Simulation summary

When Pb4SnSe3Te2 (space group R3m) is calculated with GFN1-xTB (tight binding), the elastic tensor component C44 is 109.6 GPa, the VRH Poisson's ratio is 0.286, the longitudinal acoustic velocity (polycrystalline average) is 4.258 km s⁻¹, the aggregate shear-wave velocity VS is 2.333 km s⁻¹ and the Debye characteristic temperature from elastic data is 259.0 K.
When Ga3PtLa (space group #107) is calculated with HSE06 hybrid DFT, the V/N is 20 Å3/atom.
We ran r²SCAN+D3(BJ)-ATM on Al5As2P3 (space group #160) and found that its theoretical lowest direct bandgap is 2.667 eV.
We ran PET-OMat-S (machine-learned potential) on Ba4Pt (space group P2/m) and found that its formation energy from the elements is -0.4 eV per atom.
When La2Cs2SSe3 (space group #156) (+0.75% biaxial strain in the (0001) plane) is calculated with DFT (PBEsol), the theoretical band gap Eg is 2.2 eV.
When Sb2S2Te (space group #166) is calculated with r²SCAN+D3(BJ), the hole eff. mass (directional harmonic avg.) is 0.411 m₀.
When Ag3AsS4 (silver tetrathioarsenate) (space group #121) is calculated with TM, the V/N is 22 Å3/atom. In experiments on Ag3AsS4 (Pmn21), the volume is 22.33 Å³/atom (diffraction).
When ScLuLa6O2 (space group #225) (+1% biaxial strain in the (001) plane) is calculated with HSE06 hybrid DFT (remark: without LO-TO splitting), the maximum zone-center phonon frequency (no LO-TO splitting) is 301 cm^-1.
When AgCuHgGeS4 (space group I-4) is calculated with r2SCAN meta-GGA, the theoretical band gap Eg is 0.3 eV.
We ran MACE-MPA-0 (machine-learned potential) on Na2RbP (space group #225) and found that its longitudinal acoustic velocity (polycrystalline average) is 3.880 km s⁻¹, its aggregate shear-wave velocity VS is 1.975 km s⁻¹ and its Debye characteristic temperature from elastic data is 225.6 K.
When PtSnTiSe6 (space group #8) is calculated with PBEsol+DMFT, the theoretical band gap Eg is 0.5 eV.
We ran r2SCAN meta-GGA on Ga4PtCu3 (space group #123) (on the lattice of Ir3PtGa4) and found that its average distance from each atom to its closest neighbor is 2.637 Å and its mean distance between the Cu site and its first-shell neighbors is 2.754 Å.
We ran r2SCAN meta-GGA on BaNiLiGa (space group R3m) and found that its V/N is 23 Å3/atom.
We ran vdW-DF on scheelite-type BaMoO4 (space group I41/a) (-0.75% biaxial strain in the (001) plane) and found that its theoretical lowest direct bandgap is 3.791 eV. As measured, unstrained BaMoO4 (scheelite, I41/a) has an optical gap of 4.5 eV (powder, ball-milled 5 h at 500 rpm, crystallite size 24 nm, UV-Vis absorption).
We ran r2SCAN meta-GGA on Fe2CrCSn (space group #123) (-3% uniaxial strain along [001]) and found that its mean transverse normal strain is 0.471 %.
When BiK2YSeS3 (space group #6) is calculated with HSE06+BSE, the BSE refractive index at 589 nm is 2.934.